{"formula": "orthorhombic AgPdSn", "sg": "Imm2", "xc": "GGA-PBEsol", "ρ_calc [g/cc]": 10.46, "mean nearest-neighbour distance [Å]": 2.811, "unit cell dimension a [Å]": 3.482, "cell parameter along the b axis [Å]": 3.514, "c-axis length [Å]": 8.645, "avg. NN distance at the Pd site (12 neighbors) [Å]": 2.962}
{"formula": "cubic Ba₂InO₆P", "sg": "Fm3̄m", "case": "(001) in-plane biaxial strain of +1.5%", "xc": "HSE", "ρ_calc [g/cc]": 6.893, "mean nearest-neighbour distance [Å]": 2.003, "shortest Ba–X distance (X in the first shell) [Å]": 2.799, "d_max from Ba to its first coordination shell [Å]": 2.835, "εzz (z normal to the (001) plane) [%]": -1.260}
{"formula": "Ca4AsTe2Cl", "sg": "I4/mmm", "xc": "r²SCAN", "ρ_calc [g/cc]": 3.634, "mean nearest-neighbour distance [Å]": 2.990, "unit cell dimension a [Å]": 6.129, "c-axis length [Å]": 12.79, "avg. NN distance at the Te site (6 neighbors) [Å]": 3.122}
{"formula": "monoclinic AlLa₂NiO₆", "sg": "C2/m", "xc": "r²SCAN", "ρ_calc [g/cc]": 6.825, "mean nearest-neighbour distance [Å]": 1.988, "unit cell dimension a [Å]": 9.415, "cell parameter along the b axis [Å]": 5.328, "c-axis length [Å]": 5.371, "lattice angle β of the conventional cell [deg]": 123.9}
{"formula": "tetragonal GeLi₂S₄Sn", "sg": "I4̄2m", "xc": "GGA-PBEsol", "ρ_calc [g/cc]": 3.511, "mean nearest-neighbour distance [Å]": 2.371, "unit cell dimension a [Å]": 6.480, "c-axis length [Å]": 7.512, "avg. NN distance at the Sn site (8 neighbors) [Å]": 3.061}
{"formula": "rhombohedral ordered MgSe₀.₂₅Te₀.₇₅", "sg": "R3m", "xc": "r²SCAN", "ρ_calc [g/cc]": 3.647, "mean nearest-neighbour distance [Å]": 2.710, "unit cell dimension a [Å]": 4.478, "c-axis length [Å]": 43.97, "avg. NN distance at the Mg site (4 neighbors) [Å]": 2.746}
{"formula": "orthorhombic O₂Si", "sg": "Ama2", "xc": "HSE", "ρ_calc [g/cc]": 2.142, "mean nearest-neighbour distance [Å]": 1.609, "unit cell dimension a [Å]": 8.356, "cell parameter along the b axis [Å]": 8.848, "c-axis length [Å]": 5.039, "avg. NN distance at the Si site (4 neighbors) [Å]": 1.609, "experiment": "O2Si (phase not stated): density 2.65 g/cm³ (crystalline)"}
{"formula": "tetragonal MnPrSi", "sg": "P4/nmm", "xc": "GGA-PBEsol", "ρ_calc [g/cc]": 6.904, "mean nearest-neighbour distance [Å]": 2.569, "unit cell dimension a [Å]": 3.920, "c-axis length [Å]": 7.010, "avg. NN distance at the Mn site (4 neighbors) [Å]": 2.375, "experiment": "a = 4.124 Å"}
{"formula": "MgZrCuAg", "sg": "F-43m", "xc": "r²SCAN", "ρ_calc [g/cc]": 6.790, "mean nearest-neighbour distance [Å]": 2.835, "unit cell dimension a [Å]": 6.548, "avg. NN distance at the Cu site (8 neighbors) [Å]": 2.835}
{"formula": "monoclinic Cd₆S₃Se₂Te", "sg": "C2/m", "xc": "r²SCAN", "ρ_calc [g/cc]": 6.502, "mean nearest-neighbour distance [Å]": 2.741, "unit cell dimension a [Å]": 17.42, "cell parameter along the b axis [Å]": 3.977, "c-axis length [Å]": 8.000, "lattice angle β of the conventional cell [deg]": 103.2}
{"formula": "CaGa2Se4", "sg": "I422", "xc": "r²SCAN", "ρ_calc [g/cc]": 4.631, "mean nearest-neighbour distance [Å]": 2.530, "unit cell dimension a [Å]": 7.556, "c-axis length [Å]": 6.224, "avg. NN distance at the Ga site (4 neighbors) [Å]": 2.418, "experiment": "CaGa2Se4 (BaIn2Se4 type, Fddd): density 4.68 g/cm³ (directly measured density)"}
{"formula": "SrPbCdO2Br2", "sg": "Cm", "xc": "HSE", "ρ_calc [g/cc]": 6.045, "mean nearest-neighbour distance [Å]": 2.431, "unit cell dimension a [Å]": 12.36, "cell parameter along the b axis [Å]": 3.988, "c-axis length [Å]": 7.858, "lattice angle β of the conventional cell [deg]": 121.8}
{"formula": "HfCu4Al3", "sg": "P4/mmm", "xc": "GGA-PBEsol", "ρ_calc [g/cc]": 7.745, "mean nearest-neighbour distance [Å]": 2.585, "unit cell dimension a [Å]": 4.117, "c-axis length [Å]": 6.497, "avg. NN distance at the Cu site (13 neighbors) [Å]": 2.741}
{"formula": "trigonal Al₃Fe₂Pd", "sg": "P3̄m1", "xc": "r²SCAN", "ρ_calc [g/cc]": 6.737, "mean nearest-neighbour distance [Å]": 2.463, "unit cell dimension a [Å]": 4.106, "c-axis length [Å]": 5.048, "mean interatomic distance between iron and its 8 nearest neighbouring atoms [Å]": 2.505, "mean interatomic distance between palladium and its 8 nearest neighbouring atoms [Å]": 2.547}
{"formula": "Pb3SnSe3Te", "sg": "R3m", "xc": "HSE", "ρ_calc [g/cc]": 7.618, "mean nearest-neighbour distance [Å]": 3.061, "unit cell dimension a [Å]": 4.394, "c-axis length [Å]": 43.21, "avg. NN distance at the Sn site (6 neighbors) [Å]": 3.040}
{"formula": "Sn4GeSe5", "sg": "R-3m", "xc": "GGA-PBEsol", "ρ_calc [g/cc]": 6.185, "mean nearest-neighbour distance [Å]": 2.923, "unit cell dimension a [Å]": 4.148, "c-axis length [Å]": 50.94, "avg. NN distance at the Se site (6 neighbors) [Å]": 2.937}